- brucite MgH2O2 (space group #164), +1.2% shear strain between [11-20] and [1-100]: PBE+D3(BJ) Hill-averaged shear modulus G_H 42.43 GPa, Hill Young's modulus E_H 101.8 GPa, E_strain 0.209 meV/atom, shear stress component 0.706 GPa, polycrystalline Poisson's ratio ν (Hill average) 0.199 [measured: unstrained MgH2O2 (P-3m1): shear modulus 35.8 GPa (Brillouin elastic constants)]
- orthorhombic ZrScNi4Si4 (space group #65): PET-OMAD-S (machine-learned potential) Hill-averaged shear modulus G_H 64.34 GPa, Hill Young's modulus E_H 170.1 GPa, max. Γ phonon freq. (computed cell) 488.9 1/cm, ScNi2Si2–ZrNi2Si2 mixing energy (I4/mmm endmembers as reference) -3.046 meV/atom, polycrystalline Poisson's ratio ν (Hill average) 0.322, polycrystalline longitudinal elastic wave velocity v_l 6.410 km/s
- otavite (CdCO3): DFT-PBEsol Hill-averaged shear modulus G_H 35.05 GPa, Hill Young's modulus E_H 94.46 GPa, C11 189.6 GPa, C12 99.27 GPa, C13 78.94 GPa, C33 101.7 GPa
- cubic InP (space group #216), -0.5% biaxial strain in the (001) plane: DFT-PBEsol Hill-averaged shear modulus G_H 32.03 GPa, Hill Young's modulus E_H 83.04 GPa, E_strain 0.355 meV/atom, mean in-plane stress (negative in compression) -0.451 GPa, polycrystalline Poisson's ratio ν (Hill average) 0.296 [measured: unstrained InP (F-43m): shear modulus 33 GPa, Young's modulus 89 GPa, Poisson's ratio 0.292 (isotropic average of measured elastic constants)]
- LiBGeSe4 (space group I-4): DFT-PBEsol Hill-averaged shear modulus G_H 17.28 GPa, Hill Young's modulus E_H 44.54 GPa, C11 58.27 GPa, C12 12.70 GPa, C13 31.73 GPa
- rhombohedral RbYS2 (space group #166): DFT-PBEsol Hill-averaged shear modulus G_H 28.84 GPa, Hill Young's modulus E_H 71.70 GPa, C11 90.32 GPa, C12 24.92 GPa, C13 26.19 GPa
- beta-CsCl: DFT-PBEsol Hill-averaged shear modulus G_H 6.78 GPa, Hill Young's modulus E_H 17.67 GPa, C11 34.84 GPa, C12 5.10 GPa, C44 3.75 GPa, max. Γ phonon freq. (computed cell) 109.0 1/cm [measured: CsCl (Pm-3m): shear modulus 10.1 GPa (298 K, Hill average of single-crystal elastic constants, ultrasonic); CsCl (cubic, Pm-3m): Young's modulus 25 GPa (293 K, polycrystal average from single-crystal data)]
- rocksalt YAs (space group #225): DFT-PBEsol Hill-averaged shear modulus G_H 55.10 GPa, Hill Young's modulus E_H 135.5 GPa, C11 201.9 GPa, C12 24.05 GPa, C44 39.59 GPa, polycrystalline Poisson's ratio ν (Hill average) 0.229
- cubic ordered Zn0.25Cd0.75S (space group #215): DFT-PBEsol Hill-averaged shear modulus G_H 20.59 GPa, Hill Young's modulus E_H 55.91 GPa, max. Γ phonon freq. (computed cell) 297.8 1/cm, ZnS–CdS mixing energy (F-43m endmembers as reference) 9.934 meV/atom, polycrystalline Poisson's ratio ν (Hill average) 0.357, polycrystalline longitudinal elastic wave velocity v_l 4.428 km/s
- Na2CuO2 (space group I4/mmm): SevenNet-l3i5 (machine-learned potential) Hill-averaged shear modulus G_H 22.65 GPa, Hill Young's modulus E_H 57.79 GPa, C11 61.77 GPa, C12 24.73 GPa, C13 23.24 GPa, C33 144.5 GPa
- tetragonal AlB2P3 (space group #119): DFT-PBE Hill-averaged shear modulus G_H 95.23 GPa, Hill Young's modulus E_H 227.6 GPa, C11 263.9 GPa, C12 28.09 GPa, C13 69.12 GPa
- trigonal Co2RhAl3 (space group #164): PET-OMAD-S (machine-learned potential) Hill-averaged shear modulus G_H 98.53 GPa, Hill Young's modulus E_H 250.8 GPa, max. Γ phonon freq. (computed cell) 366.9 1/cm, CoAl–RhAl mixing energy (Pm-3m endmembers as reference) 25.28 meV/atom, polycrystalline Poisson's ratio ν (Hill average) 0.273, polycrystalline longitudinal elastic wave velocity v_l 6.712 km/s